Task: estimate the GGA-PBE result for the (001) face of Al2Cu (#71) (4.1 Å thick film).
Answer: work function 4.41 eV

Task: estimate the GGA-PBE result for the (010) face of FeCoB (#46) (5.0 Å thick film).
Answer: work function 3.86 eV

Q: What does revPBE+D3(BJ) give for the (11-20) face of Si2CGe (#160) (10.0 Å thick film)?
A: The work function is 4.34 eV.

Task: estimate the GGA-PBEsol result for the (010) face of CuAl3 (#12) (7.0 Å thick film).
Answer: work function 4.24 eV

Task: estimate the AM05 result for the (100) face of HfTiN (#31) (6.2 Å thick film).
Answer: work function 2.62 eV

Q: What does r2SCAN meta-GGA give for a (11-20) film of PtNiAl3 (about 8 Å thick, with Ge for the outermost Al)?
A: The work function is 4.79 eV.

Q: What does GGA-PBEsol give for a (110)-oriented film of MnCoAl2 (ca. 8 Å thick, outermost aluminum exchanged for indium)?
A: The work function is 4.34 eV.

Task: estimate the DFT-LDA result for the (111) face of Sr2CoH6 (#225) (17.2 Å thick film).
Answer: work function 1.12 eV

Task: estimate the GGA-PBEsol result for the (100) surface of AuIn4 (C2/m) (6.1 Å film).
Answer: work function 4.02 eV

Q: What does r2SCAN meta-GGA give for a (001)-oriented film of CaGe (ca. 8 Å thick, outermost calcium exchanged for gadolinium)?
A: The work function is 3.18 eV.

Task: estimate the DFT-LDA result for the (100) face of Sc2InN3 (#12) (14.2 Å thick film).
Answer: work function 4.38 eV

Task: estimate the GGA-PBEsol result for a substitutional B impurity in a sheet of C (1 of 32 replaced).
Answer: work function 5.22 eV

Q: What does GGA-PBEsol give for a (010) film of NiSi (about 8 Å thick, with Co for the outermost Ni)?
A: The work function is 4.96 eV.

Task: estimate the GGA-PBE result for the (110) surface of MoNi (P4/nmm) (11.1 Å film).
Answer: work function 4.85 eV

Task: estimate the PBE+D3(BJ) result for a two-dimensional crystal of TiSnS2Se2 (#6) (2 layers thick) (remark: doubtful).
Answer: work function 5.92 eV

Task: estimate the GGA-PBEsol result for the (100) face of CoNiGeSi (#4) (13.5 Å thick film).
Answer: work function 4.67 eV

Q: What does DFT-LDA give for a (311)-oriented film of Sr (with a thickness of about 8 Å) (remark: doubtful)?
A: The work function is 2.59 eV.

Q: What does GGA-PBEsol give for the (100) surface of VIr3 (I4/mmm) (3.8 Å film)?
A: The work function is 5.10 eV.

Task: estimate the GGA-PBEsol result for the (10-10) face of Ti2CN (#166) (5.2 Å thick film).
Answer: work function 3.99 eV

Q: What does GGA-PBE give for the (10-11) face of BaGe3 (#194) (11.5 Å thick film)?
A: The work function is 3.61 eV.

Q: What does r2SCAN+rVV10 give for the (11-20) face of Ni3Cu3Al2 (#166) (10.2 Å thick film)?
A: The work function is 4.93 eV.

Task: estimate the GGA-PBE result for the (11-20) face of HfTiN2 (#187) (9.1 Å thick film).
Answer: work function 3.67 eV

Task: estimate the r2SCAN+rVV10 result for a sheet of mackinawite (FeS) (P4/nmm) (2 layers) (remark: doubtful).
Answer: work function 5.00 eV

Q: What does GGA-PBEsol give for a (110)-oriented film of KHg2 (with a thickness of about 11 Å)?
A: The work function is 2.85 eV.

Q: What does GGA-PBEsol give for the (11-20) face of HfTa (#166) (7.6 Å thick film)?
A: The work function is 3.53 eV.

Q: What does GGA-PBEsol give for the (010) face of Si2As2O (#36) (9.5 Å thick film)?
A: The work function is 4.83 eV.

Q: What does revPBE give for a sheet of 1T-TaS2 (P-3m1) (3 layers)?
A: The work function is 5.04 eV.
Measurements on TaS2 (P-3m1) find a work function of 5.2 eV.

Q: What does GGA-PBE give for the (001) face of AuGa (#62) (16.1 Å thick film)?
A: The work function is 4.10 eV.

Q: What does rVV10 give for the (001) face of clinosafflorite (CoAs2) (10.6 Å thick film)?
A: The work function is 4.90 eV.

Q: What does GGA-PBEsol give for the (110) surface of PbBi (P4/mmm) (10.0 Å film)?
A: The work function is 3.65 eV.

Q: What does GGA-PBE give for the (111) surface of L12 Fe3Pt (Pm-3m) (4.3 Å film)?
A: The work function is 4.71 eV.

Q: What does GGA-PBEsol give for the (100) face of Ni2GeNb (#59) (6.0 Å thick film)?
A: The work function is 4.40 eV.